DFT (PBE) gives BiNiO3 (R3c) (+3% biaxial strain in the (11-20) plane) a net moment of 0.2 μB per atom. DFT-LDA predicts that alpha-MnTe (P63/mmc) (-3% biaxial strain in the (0001) plane, other dimensions held) has a net moment of 0.0 μB per atom. revPBE gives β-MnNi (P = 4 GPa) a net moment of 2.2 μB per atom. DFT (r2SCAN) predicts that MgCrPBr (Pmm2) has a net moment of 1.0 μB per atom. revTPSS gives CoPt (Pm3̄m) a net moment of 1.2 μB per atom. In the lab, CoPt (L1_0, P4/mmm) shows a saturation moment per atom of 0.95 μB (sample only partially ordered, neutron diffraction). DFT (PBEsol) predicts that CoFe₂Ni (Pmmm) ((100)-plane biaxial strain: +3%) has a net moment of 1.8 μB per atom. DFT (PBEsol) gives a nanosheet of GeMoTe₃ (remark: not the ground state) a net moment of 0.5 μB per atom. DFT (r2SCAN) predicts that AuFeOS (R3m) ((0001)-plane biaxial strain: +1.2%) has a net moment of 0.5 μB per atom. DFT-LDA gives WReS4 (P-6m2) (at 4 GPa) a net moment of 0.0 μB per atom. DFT (PBE) gives BCo₂CrNb₃ (Fd3̄m) a net moment of 0.0 μB per atom. rVV10+U predicts that La2CoTiO6 (Fm-3m) has a net moment of 0.1 μB per atom. PW91 gives B2 MnZn ((001)-plane biaxial strain: -1.6%) a net moment of 0.0 μB per atom. PBE+U predicts that Rb2Sb2Co2O7 (C2/m) has a net moment of 0.0 μB per atom. LAK predicts that LiO₄V₂ (Fd3̄m) has a net moment of 0.4 μB per atom. DFT (r2SCAN) gives delafossite CrO₂Pd (remark: not the ground state) a net moment of 0.7 μB per atom. DFT-LDA gives MnMoO₄ (Cmmm) (+1% (010) biaxial strain, out-of-plane dimension fixed) a net moment of 0.4 μB per atom. optB88-vdW gives F₃KMn (P4/mmm) a net moment of 0.0 μB per atom. hybrid DFT (HSE06) predicts that CoHfLa₂O₆ (Fm3̄m) (at the lattice parameters of La₂CoTiO₆) has a net moment of 0.1 μB per atom. PBE+U gives CuFeO₆Zr₂ (R3) a net moment of 0.5 μB per atom. PBE+U predicts that BaCo₃Mn₄O₁₂ (Im3̄) has a net moment of 1.1 μB per atom. DFT (PBE) predicts that spinel MgO₄V₂ (remark: not the ground state) has a net moment of 0.6 μB per atom. DFT (PBEsol) predicts that L21 Fe₂MnSi (+1% axial strain in the [111] direction) has a net moment of 0.8 μB per atom. Measurements on unstrained Fe2MnSi (Fm-3m) find a saturation moment per atom of 0.4625 μB (2 K, spontaneous magnetization). DFT (PBE) gives CoCu₂Ni₂ (I4/mmm) a net moment of 0.5 μB per atom. revPBE gives CoFe₃MnNi₃ (Pmm2) a net moment of 1.8 μB per atom.